Calculated properties

When NbMoFeB2 (Cmmm) is calculated with r²SCAN, the formation energy per atom is -0.56 eV/atom.
We ran r²SCAN on Ba2TaO3(BO3) (Cmcm) and found that its formation energy per atom is -3.09 eV/atom.
We ran r²SCAN on Pr<sub>2</sub>OSe<sub>2</sub> (#14) and found that its formation energy per atom is -2.73 eV/atom.
We ran r²SCAN on AuLi<sub>3</sub>Na<sub>2</sub>Sb<sub>2</sub> (#194) (NM calculation) and found that its formation energy per atom is -0.56 eV/atom.
We ran r²SCAN on IrGe (#12) and found that its formation energy per atom is -0.21 eV/atom. Experimentally, IrGe (Pnma) has a formation enthalpy of -66.21 kJ/mol, or -0.3431 eV/atom (direct synthesis calorimetry).
When wolframite-type WFeO<sub>4</sub> is calculated with GGA-PBE, the formation energy per atom is -1.77 eV/atom. Experimentally, it has a formation enthalpy of -1155 kJ/mol (298 K).
We ran r²SCAN+U on CoCaCs<sub>2</sub>O<sub>4</sub> (#82) and found that its formation energy per atom is -1.78 eV/atom.
When K2CrF6 (I4/mmm) is calculated with r²SCAN+rVV10, the formation energy per atom is -3.05 eV/atom.
When CuPbF<sub>6</sub> (#2) is calculated with r²SCAN, the formation energy per atom is -1.99 eV/atom.
We ran r²SCAN+rVV10 on YScSe3 (Fdd2) and found that its formation energy per atom is -2.07 eV/atom.
We ran GGA-PBE on orthorhombic ZnSiN2 (Pna21) and found that its formation energy per atom is -0.76 eV/atom.
When Cr4F11 (C2/c) is calculated with r²SCAN+U, the formation energy per atom is -2.93 eV/atom.